Simulation summary

Experimentally, bulk Sb2Se1.5Te1.5 (alloy) has an optical gap of 0.09 eV (optical properties). We ran HSE06@PBE on a two-dimensional structure of ordered Sb$_2$Se$_{1.5}$Te$_{1.5}$ [Cm] (3-layer slab) and found that its theoretical electronic band gap is 0.4 eV.

We ran HSE06@PBE on SrBa$_2$F$_6$ (strontium barium fluoride) [P$\bar{3}$m1] and found that its theoretical electronic band gap is 8.9 eV.

When bulk Ga2O3 (α, corundum, R-3c) is measured, the band gap is 5.1 eV. When corundum-type Ga$_2$O$_3$(0001) surface (slab thickness = 9.1 Å) is calculated with PBE+D3(BJ), the theoretical electronic band gap is 2.6 eV.

We ran HSEsol on ordered CdSe$_{0.5}$S$_{0.5}$ [Cm] and found that its theoretical electronic band gap is 1.8 eV.

We ran PBEsol on intermetallic GaAl$_6$ [C2/m] and found that its theoretical electronic band gap is 0.0 eV.

When Zn8Se2Te5S [Pm] is calculated with HSE06+D3(BJ), the theoretical electronic band gap is 1.5 eV.

We ran PBEsol on CrNPW [P3m1] (remark: doubtful) and found that its theoretical electronic band gap is 0.0 eV.

When scheelite-type AgO$_4$Re(001) surface (slab thickness = 11.6 Å) is calculated with PBE0@PBE, the theoretical electronic band gap is 4.5 eV.

Measurements on bulk PdSb2 (Pa-3) find a band gap of 0 eV (a metal, no gap). When the (001) face of PdSb$_2$ (palladium antimonide) [C2/c] (slab thickness = 15.0 Å) is calculated with LDA, the theoretical electronic band gap is 0.0 eV.

As measured, In2S4Zn (Fd-3m) has a band gap of 2.4 eV (spinel, 80 K, photoluminescence and resonant Raman). When cubic In$_2$S$_4$Zn [Fd$\bar{3}$m] is calculated with revTPSS, the theoretical electronic band gap is 1.5 eV.

When a two-dimensional structure of Bi$_2$S$_3$Sb$_2$Te$_3$ [Cm] (thickness 1 layer) is calculated with r2SCAN+rVV10, the theoretical electronic band gap is 1.0 eV.

When a film with its surfaces parallel to the (010) planes of ordered Hf$_{0.5}$Zr$_{0.5}$O$_2$ (~7 Å thick ({100} of the parent tetragonal lattice), outermost O replaced by S) is calculated with PBE, the theoretical electronic band gap is 0.0 eV.

When a two-dimensional structure of HfSSe [P3m1] (thickness 1 layer) is calculated with PBE, the theoretical electronic band gap is 0.7 eV.

We ran HSE06@PBE on a two-dimensional structure of GeSb$_4$SnTe$_8$ [P2/m] (2-layer slab) and found that its theoretical electronic band gap is 0.6 eV.

When cubic O$_3$PbTi [Pm$\bar{3}$m] is calculated with RPBE, the theoretical electronic band gap is 1.7 eV.

Measurements on InSe (P63/mmc) find a band gap of 1.34 eV (single crystal, 17 K, optical absorption edge). We ran HSE06 on beta-InSe and found that its theoretical electronic band gap is 1.1 eV.